DFT results

Task: estimate the DFT-PBE result for PdK2C2 (P-3m1) (-1.5% equibiaxial strain in (10-10)) (remark: doubtful).
Answer: electron effective mass 0.35 m_e

Q: What does DFT-PBEsol give for scandium aluminate (C2/m) (remark: doubtful)?
A: The electron effective mass is 1.29 m_e.

Q: What does DFT (LDA) give for ordered TiSi0.5Ge0.5 (Pmmm) (-2.4% equibiaxial strain in (100))?
A: The N(E) within ~0.2 eV of EF is 0.565 states/eV per atom, the E_strain is 11.36 meV per atom and the average in-plane normal stress (+ tensile, − compressive) is -5.219 GPa.

Q: What does DFT-PBE give for NiAs2O6 (P-31m) (+2% biaxial strain in the (0001) plane, other dimensions held)?
A: The net magnetic moment μ is 0.22 μB per atom.

Q: What does HSE06@PBE give for Hg2CdMg3Te6 (Pm)?
A: The calculated minimum direct band gap is 1.101 eV.

Q: What does EAM (force field) give for MoSi2-type AlAu2 (-1% strain applied along the [001] axis) (remark: without LO-TO splitting)?
A: The highest optical phonon frequency at Γ is 229 cm⁻¹.

As measured, unstrained BaTiO3 (P4mm) has a band gap of 3.2 eV.
Task: estimate the DFT-PBEsol result for BaTiO3 (P4mm) (on the lattice of PbTiO3).
Answer: calculated bandgap 1.87 eV

Task: estimate the DFT (LDA) result for a sheet of TiSe2 (+3% biaxial strain in its plane).
Answer: N(E) within ~0.2 eV of EF 0.254 states/eV per atom, E_strain 14.01 meV per atom and mean normal membrane stress (tension positive) 2.125 N/m

Task: estimate the GFN1-xTB (tight binding) result for Al2Ga2SbAs3 (R3m) (remark: without LO-TO splitting).
Answer: highest optical phonon frequency at Γ 339 cm⁻¹

Task: estimate the optB88-vdW result for GaInSeTe (P-3m1) (+2% equibiaxial strain in (0001)).
Answer: atomic volume 32.4 A^3/atom

Q: What does PBE+U give for GdBa4As2P2 (Cmce)?
A: The atomic volume is 32.0 A^3/atom.

Task: estimate the HSE06@PBE result for ordered W0.5Mo0.5O2 (P-6m2) (-2% equibiaxial strain in (0001)).
Answer: calculated minimum direct band gap 2.196 eV